DFT results

crystal, space group, system, theory, remark, result, observed
SnHf₂SiO₈, I4̄m2, "neutral hafnium vacancy (V_{Hf}) (4-fold site), 24-atom cell, from the pure elements", r²SCAN, doubtful: it includes the strain energy of another functional's geometry, defect formation energy 18.60 eV, -
GeBiSbTe₄, Pm, "ultrathin sheet, 1 layer", RPBE, doubtful, electron affinity 4.06 eV, -
WSSe, Cm, -, MACE-MPA-0+D3(BJ) (machine-learned potential), -, energy of formation -0.76 eV per atom, -
bct Sn, I4/mmm, "(100) surface plane, 7.9 Å film", GGA-PBE, doubtful: it includes the strain energy of another functional's geometry, surface energy 0.45 J/m², "Sn (I41/amd): mean surface energy = 0.673 J/m² (at melting point, in vacuum, zero creep)"
AlGaAs₂, P3m1, "(112̄0) surface plane, 4.0 Å film", GGA-PBEsol, -, ionization potential 5.66 eV, -
Heusler Co₂FeGe, -, "nickel substitutional on cobalt (Ni_{Co}), 1 in 16", MACE-MPA-0 (machine-learned potential), -, substitution energy 0.17 eV, -
In₆Te₃Se₂S, Cm, "ultrathin sheet, 1 layer", PBE+D3(BJ), doubtful, electron affinity 4.20 eV, -
AlGa₃As₄, Cm, "(010) surface plane, 10.2 Å film", AM05, -, calculated smallest direct gap 1.050 eV, "Ga0.75Al0.25As (alloy, F-43m): band gap = 1.81 eV (film, 300 K, direct, reflectivity)"
MoWSTe₃, Pm, -, LDA, doubtful: it includes the strain energy of another functional's geometry, energy of formation -0.35 eV per atom, -
Al₂TiLa₃O₉, P3̄m1, -, GGA-PBEsol, doubtful: it includes the strain energy of another functional's geometry, energy of formation -3.28 eV per atom, -
SnSiO4, P21212, "(010) surface, 9.8 Å film", rigid-ion Morse (force field), -, surface energy 1.61 J/m², -
ferroelectric NaNO₂, -, "(010) surface plane, 10.8 Å film", HSE06@PBE, -, calculated band gap 3.90 eV, "bulk NaNO2 (Imm2): optical gap = 3.22 eV (77 K, optical absorption onset)"